Computed values

Task: estimate the HSE06 result for Al1 Ga1 O4 Zn1 (Imma).
Answer: calculated Eg^dir 5.18 eV

Q: What does DD-RSH-CAM with spin-orbit coupling give for MgTa2O6 (P42/mnm)?
A: The calculated E_gap is 5.5 eV.
Experimentally, it has a band gap of 4.28 eV (absorption edge in optical transmission).

Task: estimate the r²SCAN+rVV10 result for Cd1 Se3 Zn2 (Cc).
Answer: calculated density 5.48 g/cm³, energy relative to competing phases 7 meV/atom and cohesive energy (E_coh) 2.92 eV atom⁻¹

Q: What does r2SCAN give for Pd4 Sb4 Sr3(101) (Immm)?
A: The vacuum work function is 2.5 eV.

Q: What does HSE06 with spin-orbit coupling where it matters, over all directions give for scheelite-type praseodymium orthoarsenate (remark: without spin-orbit coupling)?
A: The average electron effective mass is 0.69 m_e.

Task: estimate the HSE06 result for Ba1 Hf4 Se8 (R-3m).
Answer: calculated E_gap 0.0 eV

Q: What does r2SCAN give for Nd1 Pd2 Si1(211) (Pnma)?
A: The vacuum work function is 3.7 eV.

Task: estimate the r2SCAN result for Mg3 Nb6 O11 (P-3m1).
Answer: clamped-ion dielectric constant ε∞ for polaron modeling 6.80, static dielectric constant used in the polaron calculation 12.9 and mean longitudinal optical phonon energy ħω_LO 76 meV